First-principles data

We ran HSE06 on Co1 Ti1 V3 Zr1 [R3m, rhombohedral] and found that its volume per atom is 14.7 Å^3/atom.
We ran PBEsol on Ti4SnC2Se [P-6m2] and found that its volume per atom is 13.8 Å^3/atom.
We ran rVV10 on Ag1 Ga1 Se1 Te1 [R3m, rhombohedral] and found that its volume per atom is 27.9 Å^3/atom.
We ran r²SCAN+D3(BJ) on Cl1 Ga1 S1 [P3m1, trigonal] and found that its volume per atom is 23.3 Å^3/atom.
When PtLi7 [Fm-3m] (+3% biaxial strain in the (001) plane) is calculated with MS-B86bl, the volume per atom is 15.6 Å^3/atom.
When Au1 W3 [Pm-3n, cubic] (+1.6% uniaxial strain along [111]) is calculated with r²SCAN+SOC, the volume per atom is 16.0 Å^3/atom.
When Na2SnCl4 [Cmmm] is calculated with PBEsol, the volume per atom is 26.4 Å^3/atom.
We ran PBEsol on Al1 Ni1 Ti6 [Pm-3, cubic] (-1% biaxial strain in the (001) plane) and found that its volume per atom is 15.1 Å^3/atom.
When F6 N1 O2 P1 [C2/m, monoclinic] (at 0.5 GPa) is calculated with r²SCAN+D3(BJ), the volume per atom is 11.1 Å^3/atom.
When In2ZrBr2I4 [C2/m] is calculated with r²SCAN, the volume per atom is 38.8 Å^3/atom.
When Eu1 Ge3 [P6_3/mmc, hexagonal] is calculated with PBEsol, the volume per atom is 20.3 Å^3/atom.
We ran r²SCAN on Au1 Co3 Sn6 [R-3m, rhombohedral] and found that its volume per atom is 19.3 Å^3/atom.
We ran r²SCAN on Ga5 Hf4 Zn2 [P2/m, monoclinic] and found that its volume per atom is 17.3 Å^3/atom.
We ran PET-MAD-S 1.6 (machine-learned potential) on FrCs3H4O4 [P1] (P1 order with 40% unlike pairs) and found that its volume per atom is 18.8 Å^3/atom.
We ran r²SCAN+D3(BJ) on C22H14N2 [P2_1/c, monoclinic] (at 4.5 GPa) and found that its volume per atom is 7.7 Å^3/atom. As measured, C22H14N2 (P21/c) at ambient pressure has a volume of 9.59 Å³/atom (293 K, diffraction).
When Pt2 Se8 Sn1 V1 [P2/m, monoclinic] is calculated with r²SCAN+rVV10, the volume per atom is 22.3 Å^3/atom.